Computed values

tetragonal RuCoCaGe2 in I-4m2 by vdW-DF3-opt1 => volume 16.8 Å^3/atom
ZrCoNiZn in F-43m, -0.5% uniaxial strain along [111] by LDA => volume 13.0 Å^3/atom
monoclinic InPtF6 in C2/m by r2SCAN+rVV10 => volume 13.8 Å^3/atom
Bi2O2Te in I4/mmm, -0.8% biaxial strain in the (001) plane by MACE-MPA-0 (machine-learned potential) => volume 20.4 Å^3/atom
LaTiNi2Ge2 in P-3m1 by HSEsol+SOC => volume 16.8 Å^3/atom
t-ZrO2, -2% biaxial strain in the (100) plane by r2SCAN => volume 11.0 Å^3/atom [measured: unstrained ZrO2 (P42/nmc): volume 11.16 Å³/atom (diffraction)]
tetragonal RuNb5 in P4/mmm by r2SCAN => volume 17.2 Å^3/atom
trigonal InCo2Ge2 in P-3m1 by HSEsol => volume 14.4 Å^3/atom
rhombohedral Li5H4F in R-3m by r2SCAN => volume 8.0 Å^3/atom
rhombohedral Ga4ZnP4S in R3m, +0.5% biaxial strain in the (11-20) plane by r2SCAN => volume 20.3 Å^3/atom
monoclinic CsHF in C2/m by SCAN+rVV10 => volume 21.8 Å^3/atom
orthorhombic ZnCsI3 in Cmc21, at 1.5 GPa by LDA => volume 36.2 Å^3/atom
tetragonal AgZn2Nb in P4/mmm by PET-OMAD-S (machine-learned potential) => volume 15.3 Å^3/atom
Hf2Bi in I4/mmm by rMS-RPBEl => volume 23.2 Å^3/atom
orthorhombic ordered In0.5Al0.5N in Pmn21, -0.8% uniaxial strain along [010] by r2SCAN => volume 12.7 Å^3/atom
rhombohedral Ca4N2ClI in R-3m, -2.4% biaxial strain in the (11-20) plane by HSE06 => volume 20.2 Å^3/atom
monoclinic AuAg2Pt3Ca3Sr3 in C2, -1.2% biaxial strain in the (100) plane by N12 => volume 25.4 Å^3/atom
cubic LuSeCl in F-43m by HSE06 => volume 24.7 Å^3/atom
ScInSb2Se2Te4 in Pm by rVV10 => volume 30.8 Å^3/atom
orthorhombic VRb2Cl3F in Immm, +2.4% uniaxial strain along [001] by HSE06 (remark: not the ground state) => volume 26.2 Å^3/atom
rhombohedral Tl4CdP4S in R3m, at 0.5 GPa by PBEsol => volume 26.5 Å^3/atom
Mg4STe3 in R3m by HSE06 => volume 30.7 Å^3/atom
orthorhombic AgScBaS2Se in Cmcm, at 2 GPa by PET-OMAD-S (machine-learned potential) => volume 22.3 Å^3/atom
CaPtAu2 in P4/mmm by r2SCAN+SOC => volume 18.1 Å^3/atom
orthorhombic WNb in Cmmm by PET-OMAD-S (machine-learned potential) => volume 16.5 Å^3/atom
monoclinic GaIn3SeS3 in Pm, -2% biaxial strain in the (001) plane by PBEsol (remark: doubtful: it relaxed to a cell whose proportions differ from the given one's by over 8%) => volume 22.2 Å^3/atom
trigonal AlNbZrC in P-3m1 by HSE06 => volume 15.7 Å^3/atom
orthorhombic ordered CaTe0.2Se0.8 in Immm by PBEsol => volume 26.4 Å^3/atom
AgMgInS3 in Cm by SCAN+rVV10 => volume 23.5 Å^3/atom
monoclinic ScO2 in C2/m, +3% uniaxial strain along [100] by optB88-vdW => volume 10.8 Å^3/atom
orthorhombic Ti3CuRh2 in Cmmm by r2SCAN => volume 14.6 Å^3/atom
SnSi3Ge4 in R3m by PBEsol => volume 23.0 Å^3/atom